According to r2SCAN, LaOsSi₃ (I4mm) (under biaxial strain of -3% in the (001) plane, other dimensions fixed) (remark: without LO-TO splitting) has an ω_max(Γ) of 422 1/cm. At the r2SCAN level, CaHAs (Pnma) (remark: without LO-TO splitting) shows an ω_max(Γ) of 2033 1/cm. At the PBEsol level, Ti₆AgGe (P6̄m2) (remark: without LO-TO splitting) shows an ω_max(Γ) of 292 1/cm. According to HSE06, Zn2SnSe4 (I-4) (remark: without LO-TO splitting) has an ω_max(Γ) of 247 1/cm. According to PET-MAD-S 1.6+D3(BJ) (machine-learned potential), Cd₄MgTe₅ (R3m) (remark: without LO-TO splitting) has an ω_max(Γ) of 279 1/cm. According to PET-OMAD-S (machine-learned potential), RbLiGa₂S₄ (I4̄) (biaxial ε∥ = +2%, (100) plane) (remark: without LO-TO splitting) has an ω_max(Γ) of 354 1/cm. According to MACE-MPA-0 (machine-learned potential), NbNiAl (F4̄3m) (remark: without LO-TO splitting) has an ω_max(Γ) of 277 1/cm. At the PBEsol level, Cd₂Pb₂S₃Se (Pmm2) (remark: without LO-TO splitting) shows an ω_max(Γ) of 254 1/cm. At the MACE-MPA-0 (machine-learned potential) level, ScMoN₃ (Ama2) (biaxial ε∥ = +4.5%, (100) plane) (remark: without LO-TO splitting) shows an ω_max(Γ) of 773 1/cm. At the HSE06 level, Zr₃TaN (Pm3̄m) (remark: without LO-TO splitting) shows an ω_max(Γ) of 516 1/cm. Experimentally, unstrained LiO (P63/mmc) has a highest zone-centre phonon of 790 cm⁻¹ (powder, Raman). According to PBEsol, hexagonal LiO (under biaxial strain of +2% in the (112̄0) plane, other dimensions fixed) (remark: without LO-TO splitting) has an ω_max(Γ) of 815 1/cm. At the LDA level, RbMg₄P₂As (P4/mmm) (+3.6% [100] uniaxial strain, lateral dimensions fixed) (remark: without LO-TO splitting) shows an ω_max(Γ) of 357 1/cm. According to PET-OMAD-S (machine-learned potential), ScInN₂ (R3̄m) (remark: without LO-TO splitting) has an ω_max(Γ) of 618 1/cm. At the r2SCAN level, Zr₃SiSe (Cmcm) (remark: without LO-TO splitting) shows an ω_max(Γ) of 350 1/cm. Experiment gives unstrained Ge (4-layer polytype, P63/mmc) a highest zone-centre phonon of 299 cm⁻¹ (powder, Raman). At the PBEsol level, hexagonal-diamond Ge (under biaxial strain of +2.4% in the (112̄0) plane, other dimensions fixed) (remark: without LO-TO splitting) shows an ω_max(Γ) of 276 1/cm. At the PBEsol level, In₃Al₄P₄As₃ (R3m) (lattice fixed to that of In₃Al₄P₄Sb₃) (remark: without LO-TO splitting) shows an ω_max(Γ) of 400 1/cm.